Calculated properties

L12 Pt3In (Pm-3m), (111) surface; RPBE (remark: on (111), next to Pt); energy of H2's fragments side by side in RPBE: -0.57 eV
SrZnSb2 (Pnma); r2SCAN meta-GGA; volume: 28.2 Å³/atom [observed: volume = 28.08 Å³/atom (diffraction)]
In5Sn6 (C2/m), (011) face; RPBE; work function: 3.84 eV
Cd2Sn2Sb3As (C2); r2SCAN+rVV10; formation energy: -0.08 eV/atom
Sr2Ga (Pnma); r2SCAN+rVV10; volume: 39.3 Å³/atom
Fe3Ir13 (Amm2); r2SCAN meta-GGA; root-mean-square Fermi velocity: 2.63 10⁵ m/s; plasma frequency along a: 3.20 eV; plasma frequency along b: 3.33 eV; plasma frequency along c: 3.19 eV
HfSnO4 (P2/c); PBE0 (remark: without LO-TO splitting); highest zone-center phonon: 770 cm-1
NdMnO4 (I4_1/amd); r2SCAN meta-GGA; density: 5.11 g/cm³; energy above competing phases: -32 meV/atom
Zn2BeO3 (Cc), (33-1) face; r2SCAN+rVV10; surface energy: 1.46 J/m2
YMg4Pd (Cmcm); r2SCAN+rVV10; density: 3.60 g/cm³; energy above competing phases: 34 meV/atom; cohesive energy: 2.99 eV/atom; states at Fermi level: 0.54 per eV per atom
Zr2InC MAX phase; r2SCAN+rVV10; density: 7.04 g/cm³; energy above competing phases: -32 meV/atom; cohesive energy: 6.43 eV/atom; states at Fermi level: 0.26 per eV per atom [observed: density = 7.1 g/cm³]
BaTbAgTe3 (Cmcm), (001) face; r2SCAN meta-GGA; surface energy: 0.44 J/m2
Y5Ga2O2 (Imma); r2SCAN meta-GGA; magnetic moment: 0.00 μB/atom
Ti2Co7 (Fmmm), (131) face; r2SCAN meta-GGA; work function: 4.27 eV
TlY(BO3)2 (R-3), (10-14) surface; r2SCAN meta-GGA; surface energy: 0.77 J/m2
YSb3Se6 (P2_1/m), S interstitial; the study of a defect in HSE06 (with r2SCAN+rVV10's lattice and size correction); defect's donor level by HSE06, below the conduction-band bottom: 0.88 eV; defect's acceptor level by HSE06, above the valence-band top: 0.43 eV; defect's deepest level by HSE06, from the nearer band edge: 0.43 eV
NaBaSn (Imm2), interstitial Ni; the study of a defect (r2SCAN, against HSE06's band edges); defect's formation energy in mid-gap, under the growth that favours it: 0.97 eV; interstitial's formation energy in mid-gap, from its element: 0.97 eV
DyEr3 (P6_3/mmc); r2SCAN meta-GGA; density: 8.77 g/cm³; states at Fermi level: 0.85 per eV per atom
IrPSe (P2_13); r2SCAN meta-GGA; shear modulus: 125 GPa; Young's modulus: 306 GPa
GdInO3 (P6_3cm), (11-20) face; r2SCAN+rVV10; semilocal electron affinity: 3.55 eV; semilocal ionisation energy: 5.92 eV
CaCu2Al3 (P6/mmm); r2SCAN meta-GGA; root-mean-square Fermi velocity: 8.90 10⁵ m/s; plasma frequency along a: 5.58 eV; plasma frequency along b: 5.58 eV; plasma frequency along c: 5.36 eV
LiAgCl4 (C2/c); r2SCAN+D4; density: 3.16 g/cm³; energy above competing phases: 17 meV/atom
SrBe3O4 (P-62c); r2SCAN meta-GGA; magnetic moment: 0.00 μB/atom
Ti24Ga8C16O (P-6m2), nonmagnetic calculation; r2SCAN meta-GGA; density: 5.28 g/cm³; cohesive energy: 6.26 eV/atom; states at Fermi level: 0.295 per eV per atom